Calculated properties

1. ScAgPdIn in F-43m: optB88-vdW density of electronic states g(E) within roughly 0.2 eV on either side of the Fermi level 0.587 states/eV per atom, average band velocity magnitude at EF 5.146 10⁵ m/s
2. BaY2O4 (barium yttrium oxide) in Fd-3m: SevenNet-l3i5 (machine-learned potential) E_f -3.26 eV atom⁻¹
3. Ba2Pt3 in R-3m: BEEF-vdW density of electronic states g(E) within roughly 0.2 eV on either side of the Fermi level 0.458 states/eV per atom
4. NbMo4 in R-3m: r²SCAN lowest zone-center optical phonon frequency (negative if imaginary) 207.5 cm⁻¹
5. Ir3Rh in Pm-3m: GGA-PBEsol density of electronic states g(E) within roughly 0.2 eV on either side of the Fermi level 1.021 states/eV per atom, direction-averaged ωp 9.975 eV, product of resistivity and electron mean free path, averaged over directions 3.812 10⁻¹⁶ Ω m²
6. ordered Ba0.5Ca0.5ZnGe in Imm2: GGA-PBEsol volume per atom 24.1 Å3/atom
7. Nb4TaMo in P-3m1: r²SCAN+SOC density of electronic states g(E) within roughly 0.2 eV on either side of the Fermi level 1.192 states/eV per atom
8. ZnLa2N2 in I4/mmm, on the lattice of MgLa2N2: r²SCAN density of electronic states g(E) within roughly 0.2 eV on either side of the Fermi level 0.281 states/eV per atom, direction-averaged ωp 3.383 eV, in-plane Drude plasma frequency 2.592 eV, ωp ∥ c 4.572 eV, product of resistivity and electron mean free path, averaged over directions 24.69 10⁻¹⁶ Ω m², ρλ figure of merit for basal-plane transport 36.48 10⁻¹⁶ Ω m²
9. BaPbHf2O6 in Imm2: MS-B86bl (remark: doubtful) direction-averaged hole mass mh (harmonic mean) 1.189 m₀
10. TiZnGe in P-6m2: GGA-PBEsol calculated bandgap energy 0.00 eV
11. V3PtN in Pm-3m: RPA@r²SCAN E_f -0.84 eV atom⁻¹
12. Na2Pb2S3 in C2/m: HSE (remark: without LO-TO splitting) highest phonon wavenumber at q = 0 (without LO–TO splitting) 258 cm⁻¹
13. SrSn2S3 in C2/m: GGA-PBEsol volume per atom 24.9 Å3/atom
14. BiScO2S in P4mm: BEEF-vdW (remark: doubtful) direction-averaged hole mass mh (harmonic mean) 0.726 m₀
15. BaSiN2 in I-42d: PET-OMat-S (machine-learned potential) (remark: without LO-TO splitting) highest phonon wavenumber at q = 0 (without LO–TO splitting) 934 cm⁻¹
16. LuSbSe in I4/mmm: HISS (remark: without LO-TO splitting) highest phonon wavenumber at q = 0 (without LO–TO splitting) 175 cm⁻¹
17. GaAl2P2As in P3m1, at 0.5 GPa: r²SCAN calculated bandgap energy 1.72 eV
18. TlAsTe2 in R3m: MACE-MPA-0 (machine-learned potential) E_f -0.15 eV atom⁻¹
19. Cu3Y2AlO6 in C2/m: HSE calculated bandgap energy 3.61 eV
20. SrSi4O9 in C2: evGW@r²SCAN calculated minimum direct band gap 8.240 eV
21. SrSb2SnO6 in R3: MACE-MPA-0 (machine-learned potential) polycrystalline shear modulus in the Voigt-Reuss-Hill approximation 12.44 GPa, VRH Young's modulus 33.33 GPa, elastic constant C11 85.06 GPa, elastic constant C12 51.08 GPa, elastic constant C13 12.63 GPa, elastic constant C33 36.53 GPa
22. ordered Mo0.25W0.75Te2 in P-6m2: r²SCAN+rVV10 calculated minimum direct band gap 1.152 eV
23. LiZrIrNi in F-43m: PBEsol+DMFT largest local d moment surviving at long times in the paramagnet 0.059 Bohr magnetons, largest instantaneous d-shell magnetic moment 1.006 Bohr magnetons, mass enhancement m*/m 1.129
24. In2Ga5P6Sb in R3m: HSE calculated bandgap energy 0.64 eV
25. TlInBr3 in R3: r²SCAN elastic Debye temperature θD 87.42 K
26. CuAgIn4 in P4/mmm: GGA-PBEsol volume per atom 21.9 Å3/atom
27. Li2CdPbO4 in I-42m: r²SCAN (remark: doubtful) cell length c 7.552 Å
28. Na2CuGaF6 in C2/m, on the lattice of Ag2CuGaF6: r²SCAN lowest zone-center optical phonon frequency (negative if imaginary) 22.52 cm⁻¹, mean electronic dielectric constant ε∞ 2.163, directionally averaged long-wavelength refractive index 1.471
29. n = 2 Ruddlesden–Popper Sr3Ti2O7: r²SCAN+D3(BJ)-ATM volume per atom 12.8 Å3/atom; vs experiment: volume = 12.92 Å³/atom (diffraction)
30. CoNiB2 in Amm2, at 12 GPa: r²SCAN largest Co–ligand distance in the first coordination shell 2.107 Å, relative volume change -3.675 %
31. Ti4SbN2S in P-6m2: MACE-MPA-0 (machine-learned potential) lowest zone-center optical phonon frequency (negative if imaginary) 93.58 cm⁻¹
32. Ag2HgGeS3Te in Cm, -1.5% biaxial strain in the (001) plane: HSE calculated minimum direct band gap 0.980 eV, strain energy Es 2.029 meV atom⁻¹, half-trace of the in-plane stress tensor (compression negative) -0.811 GPa